Calculated properties

## Mg2GeZnO4 in P4mm, #99
SevenNet-l3i5 (machine-learned potential) results
Hill-averaged shear modulus GH: 19.67 GPa
VRH Young's modulus: 50.79 GPa
stiffness matrix element C11: 202.6 GPa
stiffness matrix element C12: 38.22 GPa
stiffness matrix element C13: 8.58 GPa
stiffness matrix element C33: 22.75 GPa

## half-Heusler LuNiSb in F-43m
PBEsol results
Hill-averaged shear modulus GH: 68.46 GPa
VRH Young's modulus: 169.8 GPa
stiffness matrix element C11: 214.7 GPa
stiffness matrix element C12: 55.77 GPa
stiffness matrix element C44: 61.96 GPa

## Al4P3As in Amm2
MACE-MPA-0 (machine-learned potential) results
Hill-averaged shear modulus GH: 42.40 GPa
VRH Young's modulus: 110.7 GPa
ν_VRH: 0.305
theoretical Vickers hardness (Hv, empirical model): 6.402 GPa
longitudinal wave speed cL in a polycrystal: 7.493 km/s
transverse wave speed cT in a polycrystalline solid: 3.969 km/s

## B2 AgZn
PET-OMat-S (machine-learned potential) results
Hill-averaged shear modulus GH: 20.40 GPa
VRH Young's modulus: 56.69 GPa
stiffness matrix element C11: 89.83 GPa
stiffness matrix element C12: 83.38 GPa
stiffness matrix element C44: 53.53 GPa
ν_VRH: 0.390
experimental value: C11 = 101.9 GPa (ultrasonic pulse-echo data of Matsuo 1980), C44 = 54.8 GPa (ultrasonic pulse-echo data of Matsuo 1980)